We ran GGA-PBEsol on Lu1 O14 Sc5 Ta2 in C2 ((001) in-plane biaxial strain of +3.6%) and found that its mean atomic volume is 12 A^3/atom.

When wurtzite InSb in P63mc is calculated with GGA-PBE, the mean atomic volume is 36 A^3/atom. When InSb (F-43m) is measured, the volume is 33.98 Å³/atom (diffraction).

When As1 B1 Ga1 N1 in P-6m2 is calculated with PBE+D3(BJ), the mean atomic volume is 17 A^3/atom.

We ran GGA-PBE on titanium orthosilicate in Cmmm and found that its mean atomic volume is 9 A^3/atom.

When HgAgBrI in P3m1 (at 3 GPa) is calculated with PBE+D3(BJ), the mean atomic volume is 27 A^3/atom.

We ran GGA-PBE on C1 N1 Ta1 V1 in Pmm2 (under uniaxial strain of -0.75% in the [100] direction) and found that its mean atomic volume is 10 A^3/atom.

We ran PBE+D3(BJ) on NbMoSe2S2 in P3m1 and found that its mean atomic volume is 19 A^3/atom.

We ran MACE-MPA-0 (machine-learned potential) on Mn2 O1 Te1 in P3m1 (remark: doubtful: it relaxed to a cell whose proportions differ from the given one's by over 8%) and found that its mean atomic volume is 21 A^3/atom.

When anti-K2NiF4-type Ca4Bi2O (under uniaxial strain of +3% in the [001] direction) is calculated with GGA-PBEsol, the mean atomic volume is 26 A^3/atom.

We ran GGA-PBE on corundum-type Ti2O3 in R-3c (-1% uniaxial strain along [11-20]) and found that its mean atomic volume is 11 A^3/atom. As measured, unstrained Ti2O3 (R-3c) has a volume of 10.53 Å³/atom (diffraction).

When Cs2 F6 Ni1 Tl1 in Fm-3m (at 10 GPa) is calculated with DFT-LDA, the mean atomic volume is 15 A^3/atom.

We ran GGA-PBEsol on Li1 S2 Sb1 in C2/c (under uniaxial strain of -0.8% in the [010] direction) and found that its mean atomic volume is 20 A^3/atom.